KHPO3F (P21): theory against experiment

### Volume
| source | value | notes |
|---|---|---|
| experiment | 14.00 Å³/atom | diffraction |
| DFT (r2SCAN) | 13.84 Å³/atom | calculated |